## BaFe2Al9 (P6/mmm), -1% biaxial strain parallel to (0001)
GGA-PBE results
atomic volume: 18 Å^3/atom

## YNbO4 (P21), -3% biaxial strain in the (001) plane
PET-OMat-S (machine-learned potential) results
atomic volume: 12 Å^3/atom
experiment: unstrained YNbO4 (C2/c): volume 12.36 Å³/atom (diffraction)

## scheelite-type PbWO4 (I4_1/a)
r²SCAN+rVV10 results
atomic volume: 15 Å^3/atom
experiment: volume 14.81 Å³/atom (290 K, diffraction)

## A-type Nd2O3
rigid-ion Morse (force field) results
atomic volume: 16 Å^3/atom
experiment: Nd2O3 (P321): volume 15.35 Å³/atom (diffraction)

## Au (R-3m)
r²SCAN results
atomic volume: 18 Å^3/atom
experiment: Au (Fm-3m): volume 16.96 Å³/atom (diffraction)

## GeSiO4 (Cmmm)
SevenNet-l3i5 (machine-learned potential) results
atomic volume: 9 Å^3/atom

## PtNiGeSi (Pmn2_1), +0.75% biaxial strain parallel to (100)
MACE-MPA-0 (machine-learned potential) results
atomic volume: 15 Å^3/atom

## Ga2AlP2Sb (P3m1)
PET-OMat-S (machine-learned potential) results
atomic volume: 24 Å^3/atom

## CoAgCu6 (P4/mmm)
GGA-PBE results
atomic volume: 13 Å^3/atom

## ZrGeSi2O8 (C2/m), 8 GPa
rigid-ion Morse (force field) results
atomic volume: 9 Å^3/atom

## SnC (P6_3mc)
GGA-PBEsol results
atomic volume: 16 Å^3/atom

## TlYGe2N4 (I-4)
MACE-MPA-0 (machine-learned potential) results
atomic volume: 15 Å^3/atom

## Ti2CuAl (Cmmm), +3.6% axial strain in the [100] direction
GGA-PBE results
atomic volume: 15 Å^3/atom

## Ge3N4 (P31c)
PET-OMAD-S (machine-learned potential) results
atomic volume: 12 Å^3/atom

## Sr4Mn5As5 (Amm2)
GGA-PBE results
atomic volume: 23 Å^3/atom

## TiSiO4 (I-4)
GGA-PBEsol results
atomic volume: 21 Å^3/atom

## CoAl2O4 spinel, -2.4% axial strain in the [110] direction
LDA results
atomic volume: 9 Å^3/atom

## wurtzite HgS
PET-OMat-S (machine-learned potential) results
atomic volume: 27 Å^3/atom
experiment: HgS (F-43m): volume 25.05 Å³/atom (diffraction)

## HfMoN2 (P-6)
PET-OMat-S (machine-learned potential) results
atomic volume: 12 Å^3/atom

## SiGe (P6_3/mmc)
optB88-vdW results
atomic volume: 19 Å^3/atom

## NbZrSiO6 (P3m1)
MACE-MPA-0 (machine-learned potential) results
atomic volume: 10 Å^3/atom

## AlSb (F-43m)
LDA results
atomic volume: 29 Å^3/atom
experiment: volume 28.86 Å³/atom (diffraction)

## CsF (F-43m)
GGA-PBEsol results
atomic volume: 34 Å^3/atom
experiment: CsF (Fm-3m): volume 27.11 Å³/atom (diffraction)

## Ti4CrMoN6 (C2/m), +3.6% uniaxial strain along [100]
GGA-PBEsol results
atomic volume: 9 Å^3/atom